{"formula": "PtNi", "sg": "P2/m", "xc": "r²SCAN", "rigidity modulus [GPa]": 89, "Young's modulus E [GPa]": 236}
{"formula": "MgHf2N2", "sg": "R-3m", "xc": "r²SCAN", "formation energy per atom [eV per atom]": -1.4}
{"formula": "BaZn2Al2N4", "sg": "P4/m", "xc": "r²SCAN", "formation energy per atom [eV per atom]": -0.9}
{"formula": "NiCuS4", "sg": "P2_1/c", "xc": "r²SCAN", "formation energy per atom [eV per atom]": -0.3}
{"formula": "ordered Ge0.875Si0.125O2", "sg": "Fmmm", "xc": "DD-r2SCANH with spin-orbit coupling", "theoretical bandgap energy [eV]": 5.4}
{"formula": "RePTe", "sg": "Pmn2_1", "xc": "r2SCANh", "theoretical minimum vertical gap between the valence and conduction bands [eV]": 0.42, "crystal density [g/cm3]": 10.29}
{"formula": "Ti6CuN3S6", "sg": "P-31m", "xc": "r²SCAN", "net magnetization [μ_B/atom]": 0.0}
{"formula": "Zr2Hf2SrLi6N8", "sg": "R-3m", "xc": "HSE", "theoretical bandgap energy [eV]": 1.9}
{"formula": "Th3Pd5-type Er3Si5", "xc": "r²SCAN", "rigidity modulus [GPa]": 71, "Young's modulus E [GPa]": 167}
{"formula": "Mg3Si4O11", "sg": "Pmma", "xc": "r²SCAN", "crystal density [g/cm3]": 2.83, "cohesive energy (E_coh) [eV per atom]": 6.04}
{"formula": "Se5S", "sg": "C2", "case": "(111) surface", "xc": "r2SCAN+rVV10", "remark": "may be polar", "surface formation energy [J/m²]": 0.2}
{"formula": "Ni3Fe", "sg": "I4/mmm", "xc": "r²SCAN", "largest atomic magnetic moment [μB]": 3.12, "μ_0M_s [T]": 1.37, "abs(P(EF)) [%]": 72, "energy advantage of parallel spin alignment over the best alternative arrangement [meV per magnetic atom]": 81, "experiment": "Ni3Fe (Pm-3m): ordered moment = 2.75 μB (for Fe, neutron diffraction); Ni3Fe (fcc): saturation magnetisation = 1.265 T (300 K)"}
{"formula": "CuTe2", "sg": "Pa-3", "xc": "r2SCAN+D4", "K0 [GPa]": 59}
{"formula": "W5Si6", "sg": "I4/mmm", "case": "(110) facet", "xc": "r²SCAN", "surface formation energy [J/m²]": 2.4}
{"formula": "Co2Y2SrSi3O12", "sg": "I4_1/acd", "xc": "r2SCAN+U", "formation energy per atom [eV per atom]": -3.1}
{"formula": "AgSrSF", "sg": "P4/nmm", "case": "(112) facet", "xc": "r2SCAN+rVV10", "surface formation energy [J/m²]": 0.8}
{"formula": "Eu3Ni7B2", "sg": "R-3m", "xc": "r²SCAN", "net magnetization [μ_B/atom]": 1.7}
{"formula": "Cu6CsO8", "sg": "P4_2/nmc", "xc": "r²SCAN", "largest atomic magnetic moment [μB]": 0.43, "μ_0M_s [T]": 0.00, "energy advantage of parallel spin alignment over the best alternative arrangement [meV per magnetic atom]": -23}
{"formula": "PdMgSi", "sg": "Pnma", "case": "(010) facet, sites: 2", "xc": "RPA, on RPBE's structures", "RPA adsorption energy of H [eV]": -0.24, "CO adsorption energy (RPA) [eV]": -0.66, "ΔE_H* − ΔE_CO* at the RPA level [eV]": 0.42}
{"formula": "In2BiAsS2", "sg": "P3m1", "xc": "HSE", "theoretical minimum vertical gap between the valence and conduction bands [eV]": 0.32, "theoretical band gap in the presence of spin-orbit coupling [eV]": 0.12}
{"formula": "Bi7BePd16", "sg": "P-1", "xc": "r²SCAN", "crystal density [g/cm3]": 12.14, "decomposition energy ΔEd (compound minus competing phases) [meV per atom]": 68, "cohesive energy (E_coh) [eV per atom]": 3.78, "N(EF) [per eV per atom]": 0.36}
{"formula": "In4CsAs3Se2", "sg": "P4_2/mmc", "xc": "r2SCAN+rVV10", "formation energy of the most stable exchange antisite pair [eV]": 2.93}
{"formula": "TaScPbBaO6", "sg": "R3m", "xc": "DD-r2SCANH with spin-orbit coupling", "lowest direct band-to-band transition energy minus band gap in DD-r2SCANH [eV]": 0.18}
{"formula": "Ge15OsO32", "sg": "C2", "xc": "r2SCANh", "theoretical bandgap energy [eV]": 1.6}
{"formula": "Hf2Sc6N7", "sg": "P-3m1", "xc": "GGA-PBEsol", "K0 [GPa]": 204}
{"formula": "BiInO3", "sg": "R-3", "xc": "r2SCAN+rVV10", "average volume per atom [Å³ per atom]": 16, "experiment": "BiInO3 (Pna21): volume = 13.99 Å³/atom (diffraction)"}
{"formula": "ordered Mg0.75Zn0.25O", "sg": "I4/mmm", "case": "(100) facet", "xc": "r2SCAN+rVV10", "ionization potential [eV]": 4.8}
{"formula": "Sc3C2", "sg": "C2/m", "case": "(310) facet", "xc": "r²SCAN", "WF [eV]": 3.4}
{"formula": "CuNa7Cl8", "sg": "Fm-3m", "xc": "r2SCAN+rVV10", "average volume per atom [Å³ per atom]": 21}
{"formula": "Li2O", "sg": "Fm-3m", "xc": "HSE", "theoretical bandgap energy [eV]": 6.6, "experiment": "band gap = 8.0 eV (single crystal)"}
{"formula": "ScSnSbO6", "sg": "P42nm", "xc": "r²SCAN", "crystal density [g/cm3]": 5.91, "decomposition energy ΔEd (compound minus competing phases) [meV per atom]": 0, "cohesive energy (E_coh) [eV per atom]": 5.31}
{"formula": "CrTbSi", "sg": "Pnma", "xc": "r²SCAN", "K0 [GPa]": 83}